Computed values

HSE12s predicts that the (11-20) surface of LaYO2 (space group R-3m) (13.4 Å film) has a calculated bandgap of 0.00 eV.

HSE06 predicts that the (010) surface of wolframite-type scandium niobate (space group P2/c, no. 13) (slab thickness = 11.3 Å) has a calculated bandgap of 5.29 eV. Experiment gives ScNbO4 (P2/c) an optical gap of 4.8 eV (from a fit with excitons, not a Tauc plot, at room temperature, by diffuse reflectance, on a powder).

LDA predicts that KScSe2 (space group R3m, no. 160) has a calculated bandgap of 1.32 eV.

HSE06 gives SrMg2Cu2Sn2 (space group R-3m, no. 166) a calculated bandgap of 0.00 eV.

PBEsol gives the (10-11) surface of IrPt3Ni3 (space group R-3, no. 148) (slab thickness = 11.0 Å) a calculated bandgap of 0.00 eV.

HSE06+D3 predicts that a free-standing 2D crystal of MgBi2F12 (space group P-1, no. 2) (2-layer) has a calculated bandgap of 4.84 eV.

GW (G0W0 from PBEsol) predicts that the (001) surface of In2HfO5 (space group Cmcm) (5.4 Å film) has a calculated bandgap of 3.46 eV.

PBEsol+DMFT predicts that a free-standing 2D crystal of MnCoS2 (space group P-4m2, no. 115) (thickness 1 layer) has a calculated bandgap of 0.00 eV.

HSE06 gives the (0001) surface of Ta5W2 (space group R-3m, no. 166) (slab thickness = 13.0 Å) a calculated bandgap of 0.00 eV.

HISS gives the (100) surface of EuCuGa3 (space group I4mm, no. 107) (slab thickness = 4.2 Å) (remark: not the ground state) a calculated bandgap of 0.00 eV.

vdW-DF-C09 predicts that the (110) surface of CaYPt2 (space group P4/mmm, no. 123) (slab thickness = 7.3 Å) has a calculated bandgap of 0.00 eV.

LDA predicts that NbRh (space group P4/mmm, no. 123) has a calculated bandgap of 0.00 eV. In the lab, NbRh (P4/mmm) shows a band gap of 0 eV (L1_0, a metal, no gap).

SG4 gives Sc4PtCu2Al (space group R-3m, no. 166) a calculated bandgap of 0.00 eV.

GW (G0W0 from r2SCAN) predicts that Mg5STe2Se2 (space group Cm, no. 8) has a calculated bandgap of 3.62 eV.

TASK gives BaPbHf2O6 (space group Imm2, no. 44) a calculated bandgap of 5.19 eV.

PBEsol predicts that YLuS3 (space group Cmcm) has a calculated bandgap of 0.55 eV.

LDA predicts that a free-standing 2D crystal of SnReS4 (space group Pmma, no. 51) (2-layer) has a calculated bandgap of 0.00 eV.

HSE06 gives the (11-20) surface of Sc2Pd3Sn2 (space group R3m, no. 160) (slab thickness = 6.8 Å) a calculated bandgap of 0.00 eV.

PBEsol predicts that the (010) surface of Ag4SiSe4 (space group Cm, no. 8) (slab thickness = 13.2 Å) has a calculated bandgap of 0.00 eV.

r2SCAN+rVV10 gives a free-standing 2D crystal of RhSb3S8 (space group R-3m, no. 166) (2-layer) a calculated bandgap of 0.00 eV.

HSE06 gives the (110) surface of chalcopyrite AgInSe2 (space group I-42d) (6.4 Å film) a calculated bandgap of 2.28 eV. Experiment gives bulk AgInSe2 (I-42d) a band gap of 1.18 eV.

r2SCAN predicts that a (11-20)-cut slab of magnesium cyanamide (≈8 Å thick, Mg → Ba substitution at the outermost Mg sites) has a calculated bandgap of 2.16 eV.

HSE06 gives PbAl2SnO6 (space group Amm2, no. 38) a calculated bandgap of 2.56 eV.

PBEsol+DMFT predicts that Zr8Fe3Pt (space group C222, no. 21) has a calculated bandgap of 0.00 eV.